LaPd2P (Cmmm)
functional: GGA-PBEsol
DOS near E_F (about ±0.2 eV): 0.388 states/eV per atom

Be8HfTi3 (Fmmm)
functional: PET-MAD-S 1.6 (machine-learned potential)
formation energy from the elements: -0.2 eV per atom

Nb4InSnC2 (P-6m2)
functional: GGA-PBEsol
single-crystal elastic constant C33: 271.4 GPa
single-crystal elastic constant C44: 109.8 GPa
ν_H: 0.269
longitudinal wave velocity of the polycrystalline aggregate: 5.941 km s⁻¹
polycrystalline transverse sound velocity: 3.338 km s⁻¹
Debye temperature derived from elastic moduli: 443.4 K

Na2HgMnCl6 (R3)
functional: PET-OMat-S (machine-learned potential)
lowest q = 0 optical phonon frequency ν_opt (minus sign if imaginary): 50.26 cm⁻¹

TiCo4Ge3 (I4/mmm)
functional: PET-OMat-S (machine-learned potential)
formation energy from the elements: -0.3 eV per atom

Hg2GeTe4 (I-42m)
functional: evGW0@r²SCAN
energy at which optical absorption first reaches 10 per micrometre: 1.987 eV
reflectivity R(λ = 589 nm): 38.07 %
refractive index n (λ = 589 nm): 4.080
extinction coefficient κ (λ = 589 nm): 0.741
refractive index n (λ = 193 nm): 1.680
extinction coefficient κ (λ = 193 nm): 1.802

NaLi2AcP2 (P-3m1)
functional: r²SCAN
volume per atom: 20 A^3/atom

Pb2FeTaO6 (Pmm2), ε_[001] = +2%, uniaxial
functional: GGA-PBEsol
remark: not the ground state
net spin moment: 0.4 μ_B/atom

SrAg4Sn (F-43m)
functional: GGA-PBEsol
volume per atom: 21 A^3/atom

Zr6AlGaP (P-6)
functional: GGA-PBEsol
volume per atom: 20 A^3/atom

SnS2 (R-3m), (10-10) in-plane biaxial strain of +1.5%
functional: HSE06+D3(BJ)
calculated bandgap: 2.2 eV
experiment: unstrained SnS2 (2H): band gap = 2.18 eV

Y3Co7Ru2 (R-3m)
functional: HSE
volume per atom: 16 A^3/atom

Ti3VO8 (C222)
functional: LDA
remark: doubtful: it includes the strain energy of another functional's geometry
formation energy from the elements: -3.4 eV per atom

DyCu2Sn2 (I4/mmm)
functional: PET-OMat-S (machine-learned potential)
volume per atom: 21 A^3/atom

Ge3Sc2Se3Te3 (R3m), at 4 GPa
functional: HSE
DOS near E_F (about ±0.4 eV): 0.151 states/eV per atom

TaPtSe4 (P-3m1), ordered, space group P-3m1, 50% unlike pairs
functional: LAK
remark: doubtful: the cell's symmetry or starting geometry may have kept it from a lower structure
DOS near E_F (about ±0.4 eV): 0.443 states/eV per atom

C40 TaSi2 (P6422), -1% uniaxial strain along [11-20]
functional: MACE-MPA-0 (machine-learned potential)
volume per atom: 14 A^3/atom
experiment: unstrained TaSi2 (P6422): volume = 14.47 Å³/atom (diffraction)

K2PtI3Br (Amm2)
functional: r²SCAN
volume per atom: 40 A^3/atom

CuBi2F8 (C2/m)
functional: SevenNet-l3i5 (machine-learned potential)
volume per atom: 15 A^3/atom

Ag8CuSb3 (P3m1)
functional: r²SCAN
formation energy from the elements: 0.2 eV per atom

Au2InSn (R-3m)
functional: optB88-vdW
remark: doubtful: it includes the strain energy of another functional's geometry
formation energy from the elements: -0.1 eV per atom

ScIn2SiTe2 (C2/c), at 1 GPa
functional: GGA-PBEsol
DOS near E_F (about ±0.4 eV): 0.382 states/eV per atom

SiCl4 (I-43m), at 1.5 GPa
functional: GW (G₀W₀@HSE06)
calculated bandgap: 9.3 eV

SnMgSe2 (Pmc21)
functional: r²SCAN
remark: doubtful
reciprocal of the direction-averaged inverse hole effective mass: 0.856 m_e

Mn2CoPt (Cmmm), on the lattice of Mn2CoNi
functional: r²SCAN
DOS near E_F (about ±0.2 eV): 0.830 states/eV per atom
average v_F: 3.495 10⁵ m/s
DOS spin polarization near E_F: -7.73 %

CsCl-type VRu
functional: HSE
DOS near E_F (about ±0.2 eV): 1.192 states/eV per atom
average v_F: 3.981 10⁵ m/s

Al2Ga3P4As (R3m)
functional: PET-OMAD-S (machine-learned potential)
volume per atom: 21 A^3/atom

Rh2CoNiAl4 (R-3m)
functional: r²SCAN
formation energy from the elements: -0.8 eV per atom

CoNi3 (I4/mmm)
functional: r²SCAN+rVV10
net spin moment: 1.0 μ_B/atom
experiment: Co0.25Ni0.75 (alloy, Fm-3m): saturation moment per atom = 0.89 μB

K2TaNbO6 (R3m)
functional: GW (G₀W₀@r²SCAN)
calculated bandgap: 3.6 eV
experiment: KTa0.5Nb0.5O3 (alloy): band gap = 3.6 eV

Co8Pt (I4/mmm), ε_[110] = +0.5%, uniaxial
functional: GGA-PBEsol
average lateral strain: -0.183 %

RuAgF6 (R-3), +2.4% [0001] uniaxial strain, lateral dimensions fixed
functional: HSE
calculated bandgap: 2.5 eV